DFT results

At the LDA level, AlNY3 (Pm-3m) shows a bulk elastic modulus of 101 GPa.
At the HSE12s level, Cu3Se4Ta (P-43m) (keeping the Cu3AsSe4 lattice) shows a calculated Eg of 1.28 eV. Experimentally, unstrained Cu3Se4Ta (P-43m) has a band gap of 2.43 eV (powder, optical absorption).
At the rSCAN level, LaS2Sc (R3m) (keeping the LaYS2 lattice) shows a density of electronic states g(E) within roughly 0.2 eV on either side of the Fermi level of 0.335 states/eV per atom.
At the HSE06 level, BaLi2S2 (I4/mmm) shows a calculated Eg of 2.96 eV.
According to mTASK, CaCdO2 (R-3m) has a calculated Eg of 3.45 eV. When Cd0.5Ca0.5O (alloy, Fm-3m) is measured, the optical gap is 2.83 eV.
According to MN12-L, SrCu (R-3m) (-2% uniaxial strain along [0001]) has a density of electronic states g(E) within roughly 0.2 eV on either side of the Fermi level of 0.632 states/eV per atom and a Fermi velocity averaged over the Fermi surface of 4.260 10⁵ m/s.
At the LDA level, AuBaMg (P-6m2) shows a cell volume per atom of 28.6 A^3/atom.
At the PET-MAD-S 1.6 (machine-learned potential) level, NY2 (R-3m) shows a lowest q = 0 optical phonon frequency ν_opt (minus sign if imaginary) of 29.67 1/cm.
According to SevenNet-l3i5 (machine-learned potential), InLi5O4 (P2/m) has a G_VRH of 53.16 GPa, a Hill-averaged Young's modulus of 134.0 GPa, a Poisson's ratio νH in the Hill approximation of 0.261, an aggregate compressional wave velocity VP of 6.647 km s⁻¹, a polycrystalline shear wave velocity of 3.782 km s⁻¹ and an elastic-constant Debye temperature TD of 590.1 K.
According to WC, Ti2PdZn (I4/mmm) has a density of electronic states g(E) within roughly 0.2 eV on either side of the Fermi level of 1.091 states/eV per atom and a Fermi velocity averaged over the Fermi surface of 3.813 10⁵ m/s.
According to PET-OMAD-S (machine-learned potential), AgInTe2 (R-3m) has a bulk elastic modulus of 55 GPa. Experiment gives AgInTe2 (I-42d) a bulk modulus of 34.01 GPa (powder).
According to PBEsol, Ir3Ni5Ta4 (C2/m) has a cell volume per atom of 13.7 A^3/atom.